BeGaBO4 [R-3] was studied in HSE06, where its calculated smallest valence-to-conduction band separation at the same k-point equals 6.28 eV.

Sc6Ti2O13 [Amm2] was studied in LDA, where its shear modulus of elasticity equals 63 GPa and its Young's modulus equals 167 GPa.

hexagonal YTa3S6 [#182] was studied in r2SCAN+rVV10, where its D_calc equals 6.92 g cm⁻³, its energy above the lowest-energy combination of other phases equals -60 meV/atom and its cohesive energy equals 6.38 eV atom⁻¹.

trigonal Sn4W7S14Cl8 [#143] was studied in r2SCAN+rVV10 with independent particles and HSE06's gap, at long wavelengths, where its static birefringence Δn (IPA) equals 0.480 and its index of refraction n(λ → ∞) at the independent-particle level equals 2.71.

Within HSE06, cubic CeTh7O16 [#225] is found to have a calculated Eg of 3.7 eV.

Within r2SCAN+rVV10, orthorhombic Mg3Zn9As8 [#24] is found to have an average volume per atom of 21 Å3/atom.

Bi4ZnSi3O13 [P63] was studied in HSE06, where its calculated Eg equals 4.8 eV.

In experiments on GeS2 (I-42d), the volume is 22.88 Å³/atom (diffraction). GeS2 [Pbam] was studied in r2SCAN+rVV10, where its average volume per atom equals 24 Å3/atom.